First-principles data

compound & space group & functional & result & measured \\
\hline
SrAg$_{4}$Sb$_{2}$ & #166 & r2SCAN & average Bader volume of Sr 20.3 Å^3; average Bader volume of Ag 20.0 Å^3; average Bader volume of Sb 32.2 Å^3 & - \\
Na$_{2}$PaPuTe$_{4}$ & #10 & r2SCAN+rVV10 & average Na Bader charge 0.85 e; average Pa Bader charge 1.84 e; average Pu Bader charge 1.49 e; average Te Bader charge -1.26 e & - \\
NH$_{4}$(C$_{2}$HO$_{4}$)(C$_{2}$H$_{2}$O$_{4}$)·2H$_{2}$O & #2 & r2SCAN & bandgap (r2SCAN, SOC not included) 3.66 eV & optical gap = 4.01 eV \\
ordered CaIn$_{0.75}$Ga$_{0.25}$ & #123 & r2SCAN & stiffness matrix element C$_{11}$ 52.7 GPa; stiffness matrix element C$_{12}$ 30.8 GPa; stiffness matrix element C$_{13}$ 32.2 GPa; stiffness matrix element C$_{33}$ 51.6 GPa; stiffness matrix element C$_{44}$ 40.9 GPa; stiffness matrix element C$_{66}$ 40.8 GPa & - \\